Computed values

- Nb2Co4Al3 (space group P-3m1, No. 164): LDA density of states within about 0.2 eV of the Fermi level 0.985 states/eV per atom, spin polarisation near the Fermi level -1.45 %, largest spin moment on one atom 0.344 μB
- PdPt3In4 (space group Im-3m, No. 229), under uniaxial strain of +0.75% in the [110] direction: r2SCAN+SOC density of states within about 0.2 eV of the Fermi level 0.323 states/eV per atom
- ScGeSe3 (space group Cmc21, No. 36): MS-B86bl (remark: doubtful: it includes the strain energy of another functional's geometry) formation energy -0.89 eV per atom
- IrPt4Ni3 (space group I4/mmm, No. 139): MACE-MPA-0 (machine-learned potential) elastic constant C44 116.0 GPa, Poisson's ratio (Hill average) 0.336, longitudinal speed of sound in a polycrystal 4.594 km/s, transverse speed of sound in a polycrystal 2.285 km/s, elastic Debye temperature 317.8 K
- CoPd2 (space group I4/mmm, No. 139): GGA-PBEsol elastic constant C12 96.08 GPa, elastic constant C13 171.8 GPa, elastic constant C33 280.4 GPa, elastic constant C44 118.1 GPa, largest spin moment on one atom 1.999 μB, Poisson's ratio (Hill average) 0.310
- CsCoC4O4 (space group I-4), -1.5% biaxial strain in the (001) plane: PET-OMat-S (machine-learned potential) volume 19.3 Å³ per atom
- ordered Cd0.5Hg0.25Zn0.25S (space group Pm, No. 6), (001) plane strained biaxially by +3%: HSE06@PBE theoretical smallest direct gap 1.526 eV
- Fe2NiB2 (space group P4/mbm, No. 127): GGA-PBEsol net magnetic moment 0.62 μB per atom
- MgAl2GeN4 (space group I-42m, No. 121): mBJ mean electron effective mass 0.34 electron masses
- CB4Cl6O (space group R3m), at 0.5 GPa: HSE06+BSE binding energy of the lowest direct exciton 2.296 eV, energy of the lowest bright exciton 3.303 eV, refractive index at 589 nm with excitons 1.859
- AuTaBr6 (space group R-3, No. 148), under an applied pressure of 2 GPa: HSE06 (remark: doubtful) hole mass (harmonic mean over directions) 0.629 m_e
- Ru2Ni3Al3Si2 (space group Amm2, No. 38), (001) plane strained biaxially by +3%: PET-MAD-S 1.6 (machine-learned potential) energy relative to the unstrained cell 22.29 meV/atom, mean in-plane stress, positive in tension 9.283 GPa
- Ba2LaRuO6 (space group R-3, No. 148), under uniaxial strain of -0.8% in the [1-100] direction: PBEsol+SOC largest spin moment on one atom 1.927 μB, largest orbital moment on one atom, in size 0.031 μB [experimental value: unstrained Ba2LaRuO6 (P-1): ordered moment = 1.96 μB (powder, for Ru, neutron diffraction)]
- InAlPBi (space group P3m1, No. 156): SevenNet-l3i5 (machine-learned potential) lowest optical phonon at the zone centre (negative if imaginary) 47.96 cm⁻¹
- Lu3PbC (space group Pm-3m, No. 221), in the Lu3SnC lattice: WC theoretical band gap 0.00 eV
- W3PtS6Se2 (space group P3m1, No. 156): r2SCAN+rVV10 formation energy -0.52 eV per atom